DFT results

| Compound | Space group | System | expt. | Functional | Remark | Result |
|---|---|---|---|---|---|---|
| rocksalt AgCl | - | - | C44 = 6.24 GPa (NaCl type, single crystal, 300 K, adiabatic) | r2SCANh | - | elastic stiffness constant C33 69.3 GPa; elastic stiffness constant C44 6.2 GPa; elastic stiffness constant C66 6.2 GPa |
| O'3-NaNiO2 | C2/m | - | - | revTPSS | - | formation energy per atom -1.15 eV atom⁻¹ |
| otavite (CdCO3) | R-3c | - | formation enthalpy = -750.6 kJ/mol | rVV10 | - | formation energy per atom -1.46 eV atom⁻¹ |
| CdCl2-type CoCl₂ | - | at the r2SCAN+rVV10 geometry | refractive index = 1.51 (at 630 nm) | DFT-HSE06 | on the structure from r²SCAN+rVV10, of the electrons alone, at long wavelengths | optical refractive index 1.86; Δn 0.196 |
| CuAl2-type FeGe₂ | - | - | a = 5.911, c = 4.951 Å (CuAl2 type) | DFT-PBEsol | - | unit-cell parameter a 5.816 angstrom; cell parameter along the c axis 4.873 angstrom |
| NbSbO₄ | Pna2₁, No. 33 | - | a = 5.557, b = 4.932, c = 11.795 Å (diffraction, on the paper's own axes) | r2SCANh | - | unit-cell parameter a 5.552 angstrom; unit-cell edge length b 4.920 angstrom; cell parameter along the c axis 11.887 angstrom |
| Sr(N₃)₂ | Fddd, No. 70 | - | formation enthalpy = 8.8 kJ/mol, or 0.013 eV/atom (298 K) | r2SCAN0 | - | formation energy per atom -0.15 eV atom⁻¹ |
| LuMnO3 | P63cm | - | - | PET-OMat, Reuss's bound at 300 K, on a structure that the potential relaxed and DFT didn't | - | B_0 150 GPa |
| TbPO₄ | I4₁/amd, No. 141 | - | - | HSE06+D3 | - | B_0 160 GPa |
| Al | - | - | a = 4.05 Å (pure aluminum) | DFT-r2SCAN | - | unit-cell parameter a 3.993 angstrom |
| Fe₃Al₂Si₄ | Cmcm, No. 63 | - | volume = 12.81 Å³/atom (293 K, diffraction) | HSEsol | - | volume 11.8 Å³/atom |
| CsBiGeS₄ | P2₁/c, No. 14 | - | CsBiGeS4 (monoclinic): band gap = 2.28 eV | DFT-HSE06 | - | calculated E_gap 2.95 eV |
| Eu3Sb4S9 | Pnma | - | a = 16.495, b = 4.031, c = 23.843 Å (diffraction, on the paper's own axes) | r2SCAN+D3 | - | unit-cell parameter a 16.245 angstrom; unit-cell edge length b 3.985 angstrom; cell parameter along the c axis 23.623 angstrom |
| Rb3Sb2Br9 | P-3m1 | - | a = 7.939, c = 9.718 Å (diffraction) | vdW-DF2 | - | unit-cell parameter a 7.995 angstrom; cell parameter along the c axis 9.944 angstrom |
| chalcopyrite ZnSiAs₂ | - | - | - | RPBE | - | static ε_r 15.1 |
| β-HfB₂O₅ | - | - | - | r2SCANh | - | formation energy per atom -3.07 eV atom⁻¹ |
| CaF₂ | Fm3̄m, No. 225 | - | highest zone-centre phonon = 320 cm⁻¹ (fluorite, Raman spectroscopy) | RPBE | without LO-TO splitting | highest optical phonon frequency at Γ 288 cm-1 |
| Ag₅IO₆ | R3̄c, No. 167 | - | band gap = 1.4 eV (optical) | PBE0 | - | calculated E_g (direct) 1.90 eV |
| szomolnokite (FeSO₄·H₂O) | - | - | - | DFT-r2SCAN | - | cohesive energy 4.27 eV atom⁻¹ |
| zinc-blende CuCl | F-43m | - | a = 5.41 Å (zincblende (B3), 298 K) | RPBE | - | unit-cell parameter a 5.542 angstrom |
| skutterudite CeRu₄P₁₂ | - | - | - | PBE+D3 | - | spin magnetic moment of Ce 0.00 μ_B |
| CoBr2 | P-3m1 | - | - | r2SCANh | in its own antiferromagnetic order | net spin moment 0.00 Bohr magnetons per atom |
| anti-CdCl2-type Y₂C | - | - | - | DFT-PBEsol | - | net spin moment 0.12 Bohr magnetons per atom |
| NaYTe₄O₁₀ | P4₂/nbc, No. 133 | - | - | DFT-PBE | - | formation energy per atom -1.57 eV atom⁻¹ |
| C40 VSi2 | P6422 | - | a = 4.56, c = 6.36 Å (C40) | revTPSS | - | unit-cell parameter a 4.517 angstrom; cell parameter along the c axis 6.325 angstrom |
| LaOBr | P4/nmm | - | - | vdW-DF2 | - | formation energy per atom -3.24 eV atom⁻¹ |
| ZrSe₃ | P2₁/m, No. 11 | - | - | revPBE | - | optical dielectric constant 7.02 |
| Ag₂In₂GeSe₆ | Cc, No. 9 | at the r2SCAN+rVV10 geometry | band gap = 1.62 eV (100 K, optical absorption edge) | HLE17 | - | calculated E_g (direct) 1.14 eV |
| TiAl3-type VPt₃ | - | - | VPt3 (phase not stated): ordered moment = 1 μB (for V, 1.7 K, atomically ordered) | r2SCAN+D3 | - | spin magnetic moment of V 1.32 μ_B; spin magnetic moment of Pt 0.09 μ_B |
| LiEuPSe₄ | Ama2, No. 40 | at the r2SCAN+rVV10 geometry | band gap = 2.0 eV | B3LYP | - | calculated E_gap 1.60 eV |
| NaCl-type BaSe | - | - | static permittivity = 10.7 | DFT-HSE06 | - | static ε_r 12.5 |
| Cs2Hg3I8 | Cm | - | - | DFT-r2SCAN | - | formation energy per atom -0.83 eV atom⁻¹ |